crystal & space group & system & functional & remark & result & lab value \\
\hline
Mo3Rh & Immm & - & DFT-r2SCAN & - & density 10.64 g/cm³; mean distance to the nearest neighbour 2.632 Å; lattice constant a 3.253 Å; lattice constant b 4.377 Å; lattice constant c 8.564 Å; mean distance from the Rh site to its 14 nearest neighbours 2.890 Å & - \\
YSc2InN4 & I-4m2 & - & MACE-MPA-0 (machine-learned potential) & - & formation energy -1.31 eV per atom & - \\
TaPtSe3Te & Cm & -3.6% biaxial strain in the (100) plane, other dimensions held & r²SCAN+D3(BJ) & doubtful: the average over energy may be far from the value at the Fermi level itself, and can even change the other way & density of states within about 0.2 eV of the Fermi level 0.532 states/eV per atom & - \\
Al₃Nb₄ & P6/mmm, #191 & - & DFT-r2SCAN & - & volume 16.8 Å³ per atom & - \\
In3AlBi4 & Pm & - & DFT-PBEsol & - & volume 36.3 Å³ per atom & - \\
Ga₂AlPBi₂ & Imm2, #44 & - & PBEsol+D3(BJ) & doubtful: it includes the strain energy of another functional's geometry & formation energy 0.04 eV per atom & - \\
SrZnB2O5 & C2 & - & DFT-HSE06 & - & calculated smallest direct gap 6.053 eV & - \\
In3GaAlN5 & R3m & -3% biaxial strain in the (10-10) plane & vdW-DF3-opt2 & - & calculated band gap 0.25 eV & - \\
Ni₂TaSi₂ & I4/mmm, #139 & - & r²SCAN+rVV10 & - & volume 12.6 Å³ per atom & - \\
CuTa₄ & Fmmm, #69 & - & DFT-PBEsol & without LO-TO splitting & highest zone-center phonon 213 cm⁻¹ & - \\
SnPd₂Rh & P4/mmm, #123 & - & DFT-PBEsol & - & lowest optical phonon at the zone centre (negative if imaginary) 115.8 cm⁻¹ & - \\
Ba₂Sb₂O₅ & P2₁/c, #14 & - & MACE-MPA-0+D3(BJ) (machine-learned potential) & - & shear modulus (Hill average) 28.25 GPa; Young's modulus (Hill average) 73.72 GPa; Poisson's ratio (Hill average) 0.305; longitudinal speed of sound in a polycrystal 4.046 km/s; transverse speed of sound in a polycrystal 2.143 km/s; elastic Debye temperature 272.4 K & - \\
ZrCaSb₂ & Cm, #8 & - & DFT-r2SCAN & - & density of states within about 0.4 eV of the Fermi level 0.288 states/eV per atom & - \\
wurtzite cadmium(II) oxide & P6₃mc, #186 & +1% [1-100] uniaxial strain & vdW-DF & - & volume 17.8 Å³ per atom & unstrained CdO (Fm-3m): volume = 12.95 Å³/atom (diffraction) \\
PtMgSrGe₂ & I-4m2, #119 & - & DFT-r2SCAN & - & lattice constant a 4.290 Å; lattice constant c 11.13 Å; density 7.332 g/cm³; mean distance to the nearest neighbour 2.725 Å; shortest distance from Pt to its first shell of neighbours 2.624 Å; longest distance from Pt to its first shell of neighbours 2.624 Å & - \\
PbSn₃S₃Se & Pmmm, #47 & - & PET-OMat-S (machine-learned potential) & - & formation energy -0.45 eV per atom & - \\